Measurements on Cl6Cs2Hf (Fm-3m) find a density of 3.9 g/cm³ (single crystal).
Q: What does r2SCAN+rVV10 give for cubic Cl$_6$Cs$_2$Hf (space group Fm$\bar{3}$m, No. 225)?
A: The density is 4.00 g/cm³, the energy above competing phases is -76 meV/atom and the cohesive energy is 4.19 eV/atom.

Task: estimate the r2SCAN+U result for monoclinic NiO$_6$V$_2$ (space group C2/c, No. 15).
Answer: capacity on filling it with Li 102 mAh/g

Task: estimate the DFT-r2SCAN result for CrB-type ScSi(010) surface (remark: on (010), nearest to Sc).
Answer: energy of NH3's fragments side by side in r2SCAN -1.17 eV

Task: estimate the DFT-r2SCAN result for monoclinic Ga$_5$N$_7$TiZn (space group Cm, No. 8).
Answer: formation energy -0.7 eV/atom

Q: What does G0W0@r2SCAN (with r2SCAN's spin-orbit coupling added) give for tetragonal Cd$_3$F$_2$Te$_2$ (space group P4$_2$/nmc, No. 137)?
A: The theoretical least direct gap by G0W0 with spin-orbit coupling is 1.11 eV and the theoretical excess of the least direct gap over the band gap by G0W0 with spin-orbit coupling is 0.00 eV.

Q: What does DFT-r2SCAN give for rhombohedral Nb$_2$O$_6$Sn (space group R3, No. 146)?
A: The bulk modulus is 34 GPa.

Q: What does DFT-HSE06 give for MoB2S4 (space group R3)?
A: The theoretical band gap is 2.1 eV.

Task: estimate the r2SCAN+rVV10 result for a neutral S vacancy in Li4Cd2As2S (space group P-3m1).
Answer: change of the net moment by a vacancy 0.00 μB

Task: estimate the DFT-r2SCAN result for tetragonal B$_4$LaW$_4$(310) surface (space group P4$_2$/n, No. 86).
Answer: surface energy 2.2 J/m2

Q: What does DFT-HSE06 give for tetragonal Hf$_9$Mg$_6$N$_{16}$ (space group I$\bar{4}$2m, No. 121)?
A: The volume is 12 Å³/atom.

Q: What does the study of a defect (r2SCAN+rVV10, against HSE06's band edges) give for interstitial H (H$_\text{i}$) in tetragonal Al$_2$As$_4$CdGe (space group I$\bar{4}$, No. 82)?
A: The defect's formation energy in mid-gap, under the growth that favours it is 1.53 eV.

Task: estimate the r2SCAN+rVV10 result for orthorhombic Co$_2$TaTe$_2$ (space group Pnma, No. 62).
Answer: lead of parallel spins over the best other order -20 meV per magnetic atom

Task: estimate the DFT-PBEsol result for tetragonal B$_2$Co$_2$U(116) surface (space group I4/mmm, No. 139) (without spin polarization).
Answer: work function 3.7 eV

Experiment gives HfSiO4 (I41/amd) a volume of 10.73 Å³/atom (diffraction).
Task: estimate the DFT-r2SCAN result for HfSiO4 (space group P21/c).
Answer: volume 10 Å³/atom

Measurements on Pt3Si (Pnma) find a density of 17.19 g/cm³ (β, CFe3 type).
Task: estimate the DFT-r2SCAN result for orthorhombic Pt$_3$Si (space group Pnma, No. 62).
Answer: density 17.17 g/cm³, energy above competing phases 72 meV/atom, cohesive energy 5.96 eV/atom and states at Fermi level 0.23 per eV per atom

Q: What does r2SCAN for the defects, against the other code's G0W0 band edges give for orthorhombic O$_{16}$Sn$_7$Ti (space group Immm, No. 71)?
A: The p-type doping limit above G0W0's valence-band top is 1.16 eV and the n-type doping limit below G0W0's conduction-band bottom is -1.44 eV.

Task: estimate the DFT-r2SCAN result for tetragonal GaN$_6$Sc$_6$ (space group I4/mmm, No. 139).
Answer: volume 12 Å³/atom

Q: What does DFT-r2SCAN give for tetragonal CuHgPd$_6$RhRuSc$_{10}$ (space group P4mm, No. 99)?
A: The shear modulus is 39 GPa and the Young's modulus is 105 GPa.

Q: What does DFT-HSE06 give for orthorhombic CaCuLuS$_3$ (space group Pnma, No. 62)?
A: The theoretical least direct gap is 2.27 eV and the theoretical band gap with spin-orbit coupling is 2.26 eV.

Task: estimate the DFT-r2SCAN result for tetragonal AlBeFe$_4$Ti$_2$(111) surface (space group P4/mmm, No. 123).
Answer: work function 3.7 eV

Q: What does DFT-r2SCAN give for Co4GeB (space group Pnma)?
A: The formation energy is 0.0 eV/atom.

Task: estimate the DFT-HSE06 result for Li12Cu5MgAl15Se7S25 (space group P1).
Answer: theoretical band gap 4.0 eV

Q: What does DFT-r2SCAN give for LiSc3Zn4 (space group I41/amd) (no spin)?
A: The density is 4.78 g/cm³, the cohesive energy is 2.77 eV/atom and the states at Fermi level is 0.636 per eV per atom.

Q: What does r2SCAN+rVV10 give for orthorhombic CsISe$_4$Si$_{12}$Te$_8$Zr$_{12}$ (space group Cmmm, No. 65)?
A: The bulk modulus is 54 GPa.

Task: estimate the DFT-HSE06 result for tetragonal CuIMgTe (space group P$\bar{4}$2$_1$m, No. 113).
Answer: magnetic moment 0.0 μB/atom

Task: estimate the DFT-r2SCAN result for orthorhombic B$_8$MoRu (space group Pmma, No. 51).
Answer: density 5.86 g/cm³, energy above competing phases 39 meV/atom, cohesive energy 6.33 eV/atom and states at Fermi level 0.20 per eV per atom

Q: What does DFT-r2SCAN give for tetragonal Be$_3$Co$_2$Si(110) surface (space group P4mm, No. 99)?
A: The work function is 5.0 eV.

Q: What does DFT-r2SCAN give for CoN (space group P42/mmc)?
A: The density is 6.24 g/cm³, the energy above competing phases is 381 meV/atom, the cohesive energy is 4.39 eV/atom and the states at Fermi level is 0.32 per eV per atom.

Experimentally, GaLiTe2 (chalcopyrite, I-42d) has a band gap of 2.31 eV.
Task: estimate the DFT-HSE06 result for trigonal GaLiTe$_2$ (space group P3m1, No. 156).
Answer: theoretical least direct gap 0.42 eV and theoretical band gap with spin-orbit coupling 0.15 eV

Q: What does DFT-r2SCAN give for triclinic AlInNa$_7$O$_{48}$Pr$_{16}$Ru$_7$ (space group P$\bar{1}$, No. 2) (remark: 4f moments left out; the magnetic order is undecided)?
A: The magnetic moment is 0.0 μB/atom.

When Co2GeMn (Fm-3m) is measured, the saturation moment per atom is 1.27 μB (magnetisation measurement).
Task: estimate the DFT-r2SCAN result for orthorhombic Co$_2$GeMn (space group Cmcm, No. 63).
Answer: magnetic moment 1.3 μB/atom

Q: What does DFT-r2SCAN give for CuDy₃Ni₃ (space group Cmcm)?
A: The shear modulus is 22 GPa and the Young's modulus is 62 GPa.